| compound | space group | case | functional | remark | result | observed |
|---|---|---|---|---|---|---|
| Sc2HfGeO7 | Cmc21 | - | PBE | - | calculated density 5.632 g cm⁻³; mean NN distance 1.950 Å; cell length a 3.542 Å; lattice parameter b 28.70 Å; unit cell dimension c 5.256 Å; mean bond length between the Hf site and its 5 nearest neighbours 2.060 Å | - |
| ordered W₀.₅Mo₀.₅ | R-3m, #166 | - | PBE+rVV10L | - | computed bandgap 0.00 eV | - |
| HfMoN | P3m1, #156 | - | PBEsol | - | mean atomic volume 13.4 Å3/atom | - |
| niobium phosphide | I4₁md, #109 | +0.5% biaxial strain in the (001) plane | MACE-MPA-0 (machine-learned potential) | - | mean atomic volume 15.6 Å3/atom | - |
| BaSrZr2O6 | I-42m | - | r2SCAN | - | mean atomic volume 14.4 Å3/atom | - |
| MnCo₄Ni₃ | P-4m2, #115 | - | WC | - | magnetic moment per atom 1.38 μ_B/atom | - |
| AlB2N2P | P-6m2 | at 3 GPa | PBE+D3(BJ) | - | cell length a 2.978 Å; unit cell dimension c 18.56 Å; calculated density 2.508 g cm⁻³; mean NN distance 1.719 Å; minimum first-shell distance around N 1.719 Å; first-shell N bond distance (max.) 1.720 Å | - |
| Co₂CrGa | Fm-3m, #225 | - | PBEsol | - | mean atomic volume 11.2 Å3/atom | volume 12.23 Å³/atom (diffraction) |
| Ni4Ga2AlB2 | P4/mmm | - | PBE | - | magnetic moment per atom 0.00 μ_B/atom | - |
| PbHgS₂ | P-6m2, #187 | - | rev-vdW-DF2 | - | mean atomic volume 32.5 Å3/atom | - |
| NbMoSe2Te2 | P-6m2 | +2% biaxial strain in the (0001) plane | rev-vdW-DF2 | - | strain perpendicular to the (0001) plane -0.917 % | - |
| In₃Ge | Fm-3m, #225 | - | PBEsol | - | formation energy per atom 0.10 eV/atom | - |
| tungsten trisulfide | P4/ncc, #130 | - | PBEsol | - | formation energy per atom -0.33 eV/atom | - |
| LiInPI | R3m, #160 | - | PBE+D3(BJ) | - | mean atomic volume 24.1 Å3/atom | - |
| PbGe₃ | P3m1, #156 | - | LDA | - | calculated density 6.732 g cm⁻³; mean NN distance 2.529 Å; cell length a 4.174 Å; unit cell dimension c 13.90 Å; mean bond length between the Pb site and its 4 nearest neighbours 2.649 Å | - |
| ordered Hg₀.₅Cd₀.₅Se₀.₅Te₀.₅ | P3m1, #156 | - | PW91+U | without LO-TO splitting | highest optical phonon frequency at Γ 150 cm⁻¹ | - |
| TiTaPtZn | P4mm, #99 | - | r2SCAN | - | mean atomic volume 15.9 Å3/atom | - |
| CdZn4Te5 | R3m | - | SevenNet-l3i5+D3(BJ) (machine-learned potential) | - | bulk modulus K 48 GPa | - |
| CuNiSe₂ | P3m1, #156 | -1% biaxial strain in the (0001) plane | r2SCAN | - | cell length a 3.768 Å; unit cell dimension c 17.67 Å; calculated density 6.423 g cm⁻³; mean NN distance 2.329 Å; minimum first-shell distance around Ni 2.310 Å; first-shell Ni bond distance (max.) 2.605 Å | - |
| ordered HgS₀.₇₅Se₀.₂₅ | P3m1, #156 | - | MACE-MPA-0 (machine-learned potential) | without LO-TO splitting | highest optical phonon frequency at Γ 258 cm⁻¹ | - |
| ordered Hg₀.₅Zn₀.₅S | Cm, #8 | +1.6% biaxial strain in the (001) plane | HSE06@PBE | - | computed Eg^dir 1.450 eV | - |
| NbMoS4 | R3m | - | LAK | doubtful: it includes the strain energy of another functional's geometry | formation energy per atom -1.03 eV/atom | - |
| ordered Sn₀.₅Ge₀.₅O | Cm, #8 | - | LDA | - | computed Eg^dir 2.000 eV | - |
| NiAuCu₂Sn₄ | P3m1, #156 | - | SevenNet-l3i5 (machine-learned potential) | - | mean atomic volume 19.7 Å3/atom | - |